Computed values

PW91+SOC run on Zn2PCl, isolated sheet, on the lattice of Zn2PBr (remark: doubtful) finished: E_vac − E_VBM = 4.23 eV
GGA-PBEsol run on Au3In2 in C2/m finished: calculated electronic band gap = 0.00 eV
revPBE run on CuAu-type NaBi, at 1 GPa finished: average volume per atom = 29.0 Å³/atom
GW (G₀W₀@LDA) run on InAl2P3 in P3m1, at 2 GPa finished: calculated electronic band gap = 1.83 eV
MACE-MPA-0 (machine-learned potential) run on willemite-II Si3N4 in I-43d finished: ΔEf = -1.05 eV/atom; vs measured: Si3N4 (β, P63): formation enthalpy -827.8 kJ/mol, or -1.226 eV/atom
PET-MAD-S 1.6 (machine-learned potential) run on C49 TiSi2 in Cmcm finished: average volume per atom = 14.1 Å³/atom; vs measured: TiSi2 (Fddd): volume 14.14 Å³/atom (diffraction)
GW (G₀W₀@PBE) run on anduoite (ruthenium diarsenide), +0.5% uniaxial strain along [010] (remark: doubtful: the k-points may have missed a band edge, or a crossing of bands) finished: calculated electronic band gap = 0.80 eV; vs measured: unstrained RuAs2 (Pnnm): band gap 0.69 eV (powder, temperature-dependent resistivity)
r²SCAN run on PtNi in Pmmn finished: calculated electronic band gap = 0.00 eV; vs measured: Pt0.5Ni0.5 (alloy, disordered fcc, Fm-3m): band gap 0 eV (a metal, no gap)
GGA-PBEsol run on CaAl2HfO6 in P4/mmm (remark: without LO-TO splitting) finished: highest phonon wavenumber at q = 0 (without LO–TO splitting) = 851 cm⁻¹
SevenNet-0+D3(BJ) (machine-learned potential) run on RbGa3 in I-4m2, +2.4% biaxial strain in the (100) plane finished: strain energy = 3.918 meV/atom, half-trace of the in-plane stress tensor (compression negative) = 1.027 GPa
PW91 run on Y3Al5N8 in Cmm2 finished: calculated smallest valence-to-conduction band gap at the same k-point = 1.249 eV
SCAN run on SiO2 in P6222 finished: electron band mass = 0.52 m0; vs measured: SiO2 (amorphous): electron mass 0.5 m_e (film, tunnelling effective mass, thermally grown thin oxide, Fowler-Nordheim tunnelling)
PET-MAD-S 1.6 (machine-learned potential) run on ordered Hf0.5Zr0.5O2 in Pc, -4.5% biaxial strain in the (001) plane finished: average volume per atom = 10.6 Å³/atom
LAK run on ordered Hf0.5Ti0.5NbO4 in Cmm2, +3% biaxial strain in the (010) plane (remark: doubtful) finished: spin polarisation near the Fermi level = 93.25 %
LDA run on Hf3ReS4Se4 in P3m1, at 4 GPa finished: density of states within about 0.4 eV of the Fermi energy = 0.356 states/eV per atom, maximum local spin moment = 0.000 μ_B
PET-OMat-S (machine-learned potential) run on Pb2CGe in R3m finished: lowest zone-centre optic mode frequency (negative when imaginary) = 14.91 cm⁻¹
GGA-PBE run on Sr2MoCrO6 in P4/mmm (remark: not the ground state; doubtful) finished: density of states within about 0.2 eV of the Fermi energy = 0.316 states/eV per atom, spin polarisation near the Fermi level = 22.22 %, maximum local spin moment = 2.527 μ_B
GGA-PBEsol run on GaAlP2 in R3m finished: lattice parameter along the a axis = 3.839 Å, c = 19.32 Å, density ρ = 3.204 g/cm3, average nearest-neighbor distance ⟨dNN⟩ = 2.296 Å
r²SCAN run on SnS2O6 in Pa-3 finished: average volume per atom = 14.1 Å³/atom
LDA run on Nb3WO8 in C2/m finished: density of states within about 0.4 eV of the Fermi energy = 0.452 states/eV per atom
HSE06 run on HfVSe4 in Cmmm, +3% uniaxial strain along [100], other dimensions held finished: maximum local spin moment = 1.841 μ_B
GGA-PBEsol run on Pd5AuSn2 in Amm2 finished: average volume per atom = 16.1 Å³/atom
r²SCAN run on PbSi3CGe3 in R3m, at 3 GPa finished: average volume per atom = 19.4 Å³/atom
PBE+D3 run on 8H-SiC in P63mc, +1.6% biaxial strain in the (0001) plane finished: hole effective mass (harmonic mean over directions) = 0.505 m0; vs measured: unstrained SiC (phase not stated): hole mass 1 m_e
r²SCAN run on ordered Ge0.125Si0.875 in R3, +2.4% biaxial strain in the (0001) plane, other dimensions held finished: strain energy = 14.04 meV/atom, half-trace of the in-plane stress tensor (compression negative) = 4.786 GPa
PW91 run on TiSn2SiO8 in P3m1 finished: electron band mass = 0.69 m0
LAK run on CdZn3O4 in Cm finished: electron band mass = 0.17 m0
GGA-PBE run on CaMg2Sb2 in P-3m1, +0.5% uniaxial strain along [11-20] finished: strain energy = 0.143 meV/atom, applied uniaxial stress (σ > 0 for tension) = 0.324 GPa
GGA-PBE run on CrFeB8 in P2/m (remark: doubtful: it includes the strain energy of another functional's geometry) finished: ΔEf = -0.24 eV/atom
HSE06@PBE run on ordered Mg0.5Zn0.5O in Cmmm, -0.8% biaxial strain in the (001) plane finished: calculated electronic band gap = 3.65 eV; vs measured: Mg0.5Zn0.5O (alloy): band gap 4.5 eV (film, metastable solid solution)
PET-OMAD-S (machine-learned potential) run on ordered Ga0.5In0.5P0.5Sb0.5 in Pmm2, -1% biaxial strain in the (001) plane finished: strain energy = 1.172 meV/atom, half-trace of the in-plane stress tensor (compression negative) = -0.728 GPa
GGA-PBE run on CoPtCu6 in P-6m2, -1.5% biaxial strain in the (0001) plane finished: density of states within about 0.2 eV of the Fermi energy = 0.833 states/eV per atom, spin polarisation near the Fermi level = -58.51 %, maximum local spin moment = 1.560 μ_B, strain energy = 5.788 meV/atom, half-trace of the in-plane stress tensor (compression negative) = -4.829 GPa